Computed values

Formula, Space group, Case, Functional, Remark, Result, measured
beta-HgS, -, "(110) surface, 4.2 Å film", PBE, -, EA 4.25 eV, -
bct In, -, -, LDA, -, density of states within about 0.2 eV of the Fermi energy 0.438 states/eV per atom; mean magnitude of the group velocity on the Fermi surface 14.79 10⁵ m/s, -
half-Heusler ZrCoSb, F-43m, -, HSE03, -, calculated E_gap 1.41 eV, -
Co-Ag compound CoAg, P-6m2, "(11-20) surface, 5.3 Å film", r2SCAN, -, density of states within about 0.2 eV of the Fermi energy 0.707 states/eV per atom; near-EF spin polarization -57.50 %; maximum atom-resolved spin moment 1.996 μB, -
strontium titanium niobium oxide Sr2TiNbO6, Fm-3m, "neutral vacancy on the O sublattice (V(O)), 30-atom cell, from the pure elements", optB88-vdW, doubtful: it includes the strain energy of another functional's geometry, E_f 6.78 eV, -
Ta-Al compound Ta3Al5, P4/mmm, "Ga on the Al site (Ga(Al)) (next to 8 Al and 4 Ta), 1 in 20", PBEsol, -, a-axis length 3.937 Å; cell length c 8.273 Å; ⟨d⟩ from the doped site to its 12 NNs 2.832 Å; lattice volume change on a per-atom basis -0.025 %, -
galena (PbS), -, "(110) surface, 10.4 Å film", PBEsol, -, nearest-neighbor distance averaged over all atoms 2.828 Å; extent of the slab's atomic coordinates along the surface normal 8.122 Å; minimum interatomic distance 2.798 Å, -
MgZnO2, R-3m, "F substituting for O, 1 in 14", PBEsol, -, calculated largest gap near EF 2.208 eV; calculated HOMO-LUMO energy gap ΔEHL 0.000 eV, Mg0.5Zn0.5O (alloy): band gap = 4.5 eV (film)
indium selenide InSe, R3m, "nanosheet, 2 layers", LDA, -, EA 4.93 eV, "InSe (layered, R3m): electron affinity = 4.45 eV (few layers)"
VCuO4, Imma, -, rev-vdW-DF2, -, a-axis length 5.656 Å; cell parameter along the b axis 6.143 Å; cell length c 7.569 Å, -
In2Ga4PAs5, Pm, "Ge on the In site (Ge(In)) (next to 2 As and 2 P), 1 in 4", PBE, -, a-axis length 7.194 Å; cell parameter along the b axis 4.136 Å; cell length c 10.07 Å; ⟨d⟩ from the doped site to its 4 NNs 2.514 Å; lattice volume change on a per-atom basis -0.702 %, -
half-Heusler YPtBi, -, "neutral native Bi interstitial (Bi(i)), 24-atom cell", r2SCAN, -, largest displacement magnitude among host-lattice atoms 0.171 Å, -
SiO2, I41/amd, "(100) surface, 3.5 Å film", PBEsol, doubtful: it includes the strain energy of another functional's geometry, surface formation energy 0.93 J/m2, SiO2 (amorphous): mean surface energy = 0.26 J/m² (siloxane (Si-O-Si) surface)
Ge3Si3N8, Pm, -, B3LYP, -, calculated largest gap near EF 5.195 eV; calculated HOMO-LUMO energy gap ΔEHL 5.195 eV, -
Pb2SeS, -, sheet, r2SCAN, doubtful: the cell and its end members may not have kept one structure, enthalpy of mixing from the two-dimensional end members PbSe and PbS of the same structure type 10.17 meV atom⁻¹, -
4H-SnS2, P63mc, "sheet, 2 layers", HSE06@PBE, -, calculated Eg (direct) 2.474 eV, "bulk SnS2 (CdI2 type (C6), P-3m1): smallest direct gap = 2.88 eV (direct transition, optical absorption)"
thallium tin chloride Tl2SnCl6, Fm-3m, "(111) surface, 17.8 Å film", PBE, -, EA 4.79 eV, -
SbAs7, Pm, "Si on the As site (Si(As)) (site 7 of 7), 1 in 28", PBE+D3(BJ), -, density of states within about 0.4 eV of the Fermi energy 0.176 states/eV per atom, -
Bi2Sb2Se3Te2S, Cm, -, PET-MAD-S 1.6+D3(BJ) (machine-learned potential), -, Hill-averaged shear modulus GH 16.12 GPa; E_Hill 40.13 GPa; maximum zone-centre phonon frequency ω_max of the modelled cell 196.1 cm-1; alloy formation enthalpy from the Cm parent compounds Bi2Sb2Se3Te3 and Bi2Sb2Se3S3 18.45 meV atom⁻¹, -
GeSi2N4, Imma, "S substituting for N (next to 1 Ge and 3 Si), 1 in 16", r2SCAN, -, a-axis length 5.664 Å; cell parameter along the b axis 5.681 Å; cell length c 8.057 Å; ⟨d⟩ from the doped site to its 4 NNs 2.213 Å; lattice volume change on a per-atom basis 5.273 %, -
SnPS3, R-3, -, r2SCAN, -, calculated largest gap near EF 1.710 eV; calculated HOMO-LUMO energy gap ΔEHL 1.710 eV, -
GeBiSbSe4, R3m, "nanosheet, 1 layer", MACE-MPA-0 (machine-learned potential), doubtful: it includes the strain energy of another functional's geometry, E_f -0.28 eV/atom, -
lithium silver chloride LiAgCl2, P4/mmm, "(110) surface, 5.3 Å film", PBEsol, -, nearest-neighbor distance averaged over all atoms 2.537 Å; extent of the slab's atomic coordinates along the surface normal 3.239 Å; minimum interatomic distance 2.419 Å, -
tungsten molybdenum telluride WMo3Te8, P-6m2, "neutral vacancy on the Te sublattice (V(Te)) (site 2 of 4), 36-atom cell, from the pure elements", PBEsol, doubtful: it includes the strain energy of another functional's geometry, E_f 2.13 eV, -